Bi5Cs4Se10 (C2/m) was studied in r2SCAN+rVV10, where its ρ_calc equals 5.98 g cm⁻³, its E_hull (compound itself excluded from the hull) equals 44 meV per atom, its atomisation energy per atom equals 3.06 eV/atom and its electronic density of states at the Fermi level N(E_F) equals 0.76 per eV per atom.
Within r2SCAN, GdNa3O3 (P-31m) is found to have a ρ_calc of 4.45 g cm⁻³, an E_hull (compound itself excluded from the hull) of 167 meV per atom and an atomisation energy per atom of 4.35 eV/atom.
ClEu2P (R-3m) was studied in r2SCAN, where its ρ_calc equals 5.65 g cm⁻³, its E_hull (compound itself excluded from the hull) equals -46 meV per atom, its atomisation energy per atom equals 4.21 eV/atom and its electronic density of states at the Fermi level N(E_F) equals 0.36 per eV per atom.
BiEuRb (P4/nmm) (U: 5, valence: 2) was studied in r2SCAN+U, with Eu²⁺ and U = 5 eV, where its highest filled 4f level in r2SCAN+U equals -1.2 eV and its position of the lowest unoccupied 4f level (r2SCAN+U) equals 9.3 eV.
Ba9Cr8O30Si4 (R32) was studied in r2SCAN+U, where its net magnetization equals 0.00 μB/atom.
Within r2SCAN, ZrNbAs (Pnma) is found to have a net magnetization of 0.00 μB/atom.
Within PBE, CrK2MnS4 (I-4) is found to have a net magnetization of 0.00 μB/atom.
CsCaBi (P4/nmm) was studied in r2SCAN, where its calculated electronic band gap equals 1.52 eV.
Cl3CsNb (P-6m2) was studied in r2SCAN+rVV10, where its net magnetization equals 0.00 μB/atom.
AsKSb2Zn3 (P4/nmm) was studied in r2SCAN+rVV10, where its ρ_calc equals 5.26 g cm⁻³, its E_hull (compound itself excluded from the hull) equals 110 meV per atom, its atomisation energy per atom equals 2.28 eV/atom and its electronic density of states at the Fermi level N(E_F) equals 0.26 per eV per atom.
Within PBEsol, In3Se4Tl (P4/nbm) is found to have a ΔE_f of -0.45 eV/atom.
GeNi (P6_3/mmc) was studied in r2SCAN, where its V/N equals 13.8 Å3/atom. Measurements on GeNi (Pnma) find a volume of 13.40 Å³/atom (diffraction).